Simulation summary

MnAl$_{2}$O$_{4}$ spinel by MACE-MPA-0 (machine-learned potential) (remark: not the ground state) -> incompressibility 186 GPa [experiment: bulk modulus 200 GPa (single crystal, Brillouin scattering)]
CoPt$_{2}$Cu (P4/mmm) by PET-OMat-S (machine-learned potential) -> incompressibility 186 GPa
VCrMoMn$_{3}$ (I4/mmm) by SevenNet-l3i5 (machine-learned potential) -> incompressibility 238 GPa
In$_{3}$Ga$_{2}$Te$_{3}$Se$_{2}$ (I4/mmm) by DFT-PBEsol -> incompressibility 54 GPa